Computed values

Cd<sub>2</sub>MgS<sub>3</sub> [P3m1, no. 156], +2.4% biaxial strain in the (0001) plane | HSE06@PBE | calculated band gap E<sub>g</sub>: 2.45 eV
PdCoSi<sub>2</sub> [P4mm, no. 99] | DFT (PBE) | calculated band gap E<sub>g</sub>: 0.00 eV
B4 ZnO | HSE06@PBE | calculated band gap E<sub>g</sub>: 2.66 eV [observed: band gap 3.37 eV (wurtzite, bulk)]
rock-salt BaTe [Fm-3m], +2.4% uniaxial strain along [001] | DFT (PBEsol) | calculated band gap E<sub>g</sub>: 1.61 eV
YVO<sub>2</sub>Se<sub>2</sub> [P-4m2, no. 115], at 6 GPa | LDA (VWN) | calculated band gap E<sub>g</sub>: 0.00 eV
Ti2Te3S, sheet, -1.5% biaxial strain in its plane | DFT (PBEsol) | calculated band gap E<sub>g</sub>: 0.00 eV
NaNbO<sub>3</sub> [Pm-3m, no. 221] | HSE06@PBE | calculated band gap E<sub>g</sub>: 3.53 eV [observed: band gap 3.29 eV (cubic perovskite)]
delafossite ScCuO<sub>2</sub> [R-3m, no. 166], at 4.5 GPa | DFT (PBEsol) | calculated band gap E<sub>g</sub>: 2.18 eV [observed: ScCuO2 (3-layer polytype, R-3m) at ambient pressure: optical gap 3.88 eV (powder, UV-vis absorption spectra)]
KRbCd<sub>2</sub>O<sub>3</sub> [R-3m, no. 166], at 3 GPa | HSE06 hybrid DFT | calculated band gap E<sub>g</sub>: 0.20 eV
Zn<sub>2</sub>SSe [P3m1, no. 156] | DFT (PBEsol) | calculated band gap E<sub>g</sub>: 1.26 eV
In<sub>3</sub>P<sub>2</sub>As [I-4m2, no. 119] | HSE06 hybrid DFT | calculated band gap E<sub>g</sub>: 1.02 eV
CoAg [P4mm, no. 99] | SCAN | calculated band gap E<sub>g</sub>: 0.00 eV
open-framework Si (Si24), -2.4% uniaxial strain along [010] | HSE06@PBE | calculated band gap E<sub>g</sub>: 0.90 eV [observed: unstrained Si (open-framework Si24, Cmcm): band gap 1.3 eV (quasidirect)]
Cu2O [Pn-3m] | GW (G0W0 from PBE) | calculated band gap E<sub>g</sub>: 1.01 eV [observed: band gap 2.15 eV (cuprite, time-resolved two-photon photoemission)]
HfO2 [P42/nmc] | B3LYP | calculated band gap E<sub>g</sub>: 6.65 eV [observed: HfO2 (phase not stated): band gap 5.6 eV (approximate, gate dielectric)]
Ba<sub>3</sub>SnTi<sub>2</sub>O<sub>9</sub> [P4/mmm, no. 123], -0.5% biaxial strain in the (100) plane | PBE0+D3(BJ)-ATM | calculated band gap E<sub>g</sub>: 3.95 eV